Simulation summary

MACE-MPA-0+D3(BJ) (machine-learned potential) predicts that a neutral v(O) center (next to 4 Zn) in MgZn2O3 (P3m1, No. 156) (+0.75% biaxial strain in the (0001) plane (cubic {111}), 24-atom supercell, referenced to the pure elements) has a formation energy E_f of 4.48 eV.
PBE predicts that Mo (Im-3m) has a density of electronic states g(E) within roughly 0.4 eV on either side of the Fermi level of 0.650 states/eV per atom, a Voigt–Reuss–Hill shear modulus of 118.0 GPa, a Hill-averaged Young's modulus of 307.4 GPa, an elastic constant C11 of 461.3 GPa, an elastic constant C12 of 159.2 GPa and an elastic constant C44 of 99.94 GPa. When it is measured, the shear modulus is 121 GPa (bcc), the Young's modulus is 317 GPa (bcc, 294 K), the C11 is 450 GPa (bcc), the C12 is 176 GPa (single crystal, 293 K, ultrasonic) and the C44 is 109 GPa (bcc, single crystal, 300 K).
r2SCAN gives the (001) surface of rock-salt AgCl (Fm-3m) (8.2 Å film) (remark: doubtful: it includes the strain energy of another functional's geometry) a surface energy σ of 0.19 J/m^2.
LDA+U gives a free-standing 2D crystal of CrMn2O6 (Cmce, No. 64) (2-layer-thick film) an E_vac − E_VBM of 8.31 eV.
r2SCAN gives Zr4GeC3 (P-43m, No. 215) a computed E_gap of 0.00 eV.
PBE+D3(BJ) predicts that a free-standing 2D crystal of NiPS3 (nickel phosphorus trisulfide) (C2/m, No. 12) (2-layer-thick film) (remark: not the ground state) has a density of electronic states g(E) within roughly 0.2 eV on either side of the Fermi level of 0.249 states/eV per atom, a spin polarisation of the electronic states near the Fermi level of -4.87 % and a largest single-site spin moment (m_max) of 1.230 Bohr magnetons.
r2SCAN+rVV10 gives the (111) surface of diamond (carbon) (22.6 Å slab, dangling bonds saturated with H) a conduction band minimum below the vacuum level of 0.56 eV.
r2SCAN gives α-quartz germanium dioxide a computed largest spacing between adjacent energy levels near the Fermi level of 4.005 eV and a computed HOMO-LUMO energy gap ΔE_HL of 4.005 eV. In experiments on it, the band gap is 6.6 eV (hexagonal, quartz type).
PBE gives ordered Ta0.5Nb0.5PO5 (P4mm, No. 99) a Voigt–Reuss–Hill shear modulus of 57.98 GPa, a Hill-averaged Young's modulus of 145.5 GPa, a highest phonon frequency at q = 0 for the cell used in the calculation of 1133 cm⁻¹, a ΔH_mix relative to NbPO5 (P4/nmm) and TaPO5 (P4/nmm) of 1.108 meV/atom, a ν_VRH of 0.255 and a longitudinal wave velocity of the polycrystalline aggregate of 6.106 km/s.
MACE-MPA-0 (machine-learned potential) gives In2Ga3AlP6 (Cm, No. 8) a Voigt–Reuss–Hill shear modulus of 38.06 GPa and a Hill-averaged Young's modulus of 98.16 GPa.
LDA gives a N(O) center (site 1 of 3) in GeSi2O6 (C2, No. 5) (4.17% N doping) a computed largest spacing between adjacent energy levels near the Fermi level of 3.071 eV and a computed HOMO-LUMO energy gap ΔE_HL of 0.569 eV.
PBE predicts that the (10-10) surface of wurtzite zinc selenide (P6_3mc, No. 186) (film 6.9 angstroms in thickness) (remark: doubtful: it includes the strain energy of another functional's geometry) has a surface energy σ of 0.34 J/m^2. Measurements on ZnSe (F-43m) find a surface energy of 0.6 J/m² ((110) face, fracture energy, fracture experiments).
PBE gives monoclinic zirconia (P2_1/c, No. 14) a computed direct gap E_g,dir of 3.678 eV. Measurements on it find a smallest direct gap of 5.3 eV (monoclinic, electron energy loss spectroscopy).
PET-OMat-S+D3(BJ) (machine-learned potential) predicts that a neutral Cd vacancy in chalcopyrite CdGeAs2 (I-42d) (32-atom cell, from the pure elements) has a formation energy E_f of 1.33 eV.
r2SCAN predicts that the (111) surface of α-Sn (Fd-3m) (3.8 Å film, hydrogen-capped) has an E_surf with the bulk solid and H2 molecules as reference states of 0.371 J/m^2.
PBE gives the (110) surface of rock-salt strontium telluride (Fm-3m, No. 225) (film 9.4 angstroms in thickness) a conduction band minimum below the vacuum level of 2.21 eV. As measured, SrTe (Fm-3m) has an electron affinity of 2.4 eV (temperature dependence of conductivity and thermionic emission).